First-principles data

compound & symmetry & case & functional & remark & result & observed \\
\hline
NaH & P6$_{3}$/mmc, No. 194 & - & DFT-PBEsol & - & theoretical direct gap E$_{g}$,dir 3.883 eV & - \\
KVSe2 & P63/mmc & on the lattice of KNbSe2 & MS2 & - & theoretical direct gap E$_{g}$,dir 0.407 eV & - \\
Rb$_{2}$PbCl$_{4}$ & C2/m, No. 12 & - & hybrid DFT (HSE06) & doubtful: it relaxed to a cell whose proportions differ from the given one's by over 8% & theoretical direct gap E$_{g}$,dir 4.464 eV & - \\
InGa3P2As2 & R3m & - & DFT (r2SCAN) & - & theoretical direct gap E$_{g}$,dir 0.609 eV & - \\
NaLaTi2O6 & P4/mmm & - & HSE03 & - & theoretical direct gap E$_{g}$,dir 3.360 eV & - \\
Cu$_{2}$ZnSnS$_{4}$ & Pmn2$_{1}$, No. 31 & +2.4% biaxial strain in the (010) plane, other dimensions held & hybrid DFT (HSE06) & - & theoretical direct gap E$_{g}$,dir 1.280 eV; energy difference ΔE with respect to the unstrained lattice 10.91 meV/atom; average in-plane stress (σ$_{xx}$ + σ$_{yy}$)/2 (tensile > 0) 3.513 GPa & - \\
CBrN & Pmmn & +1.6% biaxial strain in the (010) plane & rVV10 & - & theoretical direct gap E$_{g}$,dir 4.547 eV & - \\
AuCl$_{3}$ & P2$_{1}$/c, No. 14 & at 1.5 GPa & B1WC & - & theoretical direct gap E$_{g}$,dir 2.424 eV & - \\
C$_{16}$H$_{4}$Cl$_{4}$N$_{4}$ & P$\bar{1}$, No. 2 & at 6 GPa & DSH & - & theoretical direct gap E$_{g}$,dir 2.676 eV & - \\
Cd4Zn2S3Te3 & P3m1 & - & hybrid DFT (HSE06) & - & theoretical direct gap E$_{g}$,dir 0.995 eV; hole effective mass m$_{h}$* harmonically averaged over directions 0.357 m₀ & - \\
B$_{2}$S$_{2}$O$_{9}$ & C2, No. 5 & +0.5% biaxial strain in the (001) plane & HSE06+D3 & - & theoretical direct gap E$_{g}$,dir 9.496 eV; hole effective mass m$_{h}$* harmonically averaged over directions 2.643 m₀; energy difference ΔE with respect to the unstrained lattice 0.161 meV/atom; average in-plane stress (σ$_{xx}$ + σ$_{yy}$)/2 (tensile > 0) 0.865 GPa & - \\
Ruddlesden-Popper Sr$_{2}$TiO$_{4}$ & I4/mmm, No. 139 & - & DFT (LDA) & - & theoretical direct gap E$_{g}$,dir 2.108 eV & - \\
ordered In$_{0.25}$Al$_{0.75}$Te & P6$_{3}$mc, No. 186 & - & DFT (LDA) & - & theoretical direct gap E$_{g}$,dir 1.091 eV & - \\
AlB$_{3}$As$_{4}$ & R3m, No. 160 & +3% uniaxial strain along [1-100], other dimensions held & hybrid DFT (HSE06) & - & theoretical direct gap E$_{g}$,dir 1.362 eV; energy difference ΔE with respect to the unstrained lattice 10.34 meV/atom; uniaxial stress (tension positive) 6.877 GPa & - \\
Ga7As6Sb & R3m & +3% biaxial strain in the (0001) plane & hybrid DFT (HSE06) & - & theoretical direct gap E$_{g}$,dir 0.317 eV & - \\
SbH$_{4}$Br & P4/nmm, No. 129 & - & EV93 & - & theoretical direct gap E$_{g}$,dir 3.845 eV & - \\
Li$_{2}$CdSiSe$_{3}$Te & Cm, No. 8 & - & LMBJ & - & theoretical direct gap E$_{g}$,dir 2.476 eV & - \\
Sc$_{2}$Se$_{3}$ & Fddd, No. 70 & +2% biaxial strain in the (001) plane, other dimensions held & HSEsol & - & theoretical direct gap E$_{g}$,dir 1.502 eV & unstrained Sc2Se3 (Fddd): band gap = 2.13 eV \\
LaSc$_{3}$S$_{6}$ & Imm2, No. 44 & - & HSEsol & - & theoretical direct gap E$_{g}$,dir 1.869 eV & - \\
ZrMoWO8 & Cm & at 6 GPa & hybrid DFT (HSE06) & - & theoretical direct gap E$_{g}$,dir 4.586 eV & - \\
AgHg2GaTe4 & I-42m & -1.5% biaxial strain in the (001) plane & DFT (r2SCAN) & doubtful: the gap is so narrow that the bands may be crossed or inverted & theoretical direct gap E$_{g}$,dir 0.116 eV & - \\
ordered In$_{0.2}$Al$_{0.8}$P$_{0.8}$Sb$_{0.2}$ & R3m, No. 160 & +1% biaxial strain in the (0001) plane & hybrid DFT (HSE06) & - & theoretical direct gap E$_{g}$,dir 1.399 eV; hole effective mass m$_{h}$* harmonically averaged over directions 0.285 m₀; energy difference ΔE with respect to the unstrained lattice 2.360 meV/atom; average in-plane stress (σ$_{xx}$ + σ$_{yy}$)/2 (tensile > 0) 1.616 GPa & - \\
ThZrTiO$_{6}$ & Cm, No. 8 & -0.8% uniaxial strain along [100] & r²SCAN+rVV10 & - & theoretical direct gap E$_{g}$,dir 3.800 eV & - \\
2H-SnS$_{2}$ & P$\bar{3}$m1, No. 164 & - & r²SCAN+D3(BJ) & - & theoretical direct gap E$_{g}$,dir 2.247 eV & smallest direct gap = 2.88 eV (optical measurement) \\